{"compound": "CuAu-ordered CuInS2", "space_group": "P-4m2", "observed": "CuInS2 (I-42d): volume = 21.22 Å³/atom (diffraction)", "method": "PBE0", "volume [A^3/atom]": 21.5}
{"compound": "Ca2LaCu4O8", "space_group": "P2/c", "system": "(120) surface, slab: large", "method": "RPBE", "RPBE Ead(OOH) [eV]": 3.34}
{"compound": "Ti4Ge3", "space_group": "I-43d", "system": "(411) surface", "method": "PBEsol", "surface energy γ [J/m2]": 2.02}
{"compound": "CaY7Si8Te24", "space_group": "R3", "system": "(0001) surface", "method": "RPBE", "remark": "relaxed again to a c axis 14% longer than its try's", "RPBE Ead(CO) [eV]": -0.01, "RPBE Ead(COOH) [eV]": -0.17, "RPBE adsorption energy difference (CO minus COOH) [eV]": 0.16}
{"compound": "CsLiPt8Cd2In13", "space_group": "P4/nmm", "method": "r2SCAN+rVV10", "heat of formation [eV/atom]": -0.53}
{"compound": "Sc3Hf6Co8", "space_group": "P4/m", "method": "r²SCAN", "heat of formation [eV/atom]": -0.33}
{"compound": "ScZr4ZnSb2", "space_group": "I4/mcm", "method": "r2SCAN+rVV10", "net magnetic moment μ [μ_B/atom]": 0.00}
{"compound": "AcInO3", "space_group": "Pnma", "method": "TASK", "computed TASK band gap indirectness (E_dir − Eg) [eV]": 0.00}
{"compound": "Mg2Ti3Pt23", "space_group": "R-3m", "method": "r²SCAN", "computed band-gap energy [eV]": 0.00}
{"compound": "InGaN2", "space_group": "I-42d", "method": "r2SCAN+rVV10", "G-modulus [GPa]": 78, "E [GPa]": 203}
{"compound": "IrOsSbTeSeS", "space_group": "P21", "method": "r2SCAN+rVV10", "volume [A^3/atom]": 19.2}
{"compound": "KLaMgTeO6", "space_group": "R3", "method": "r²SCAN", "heat of formation [eV/atom]": -2.40}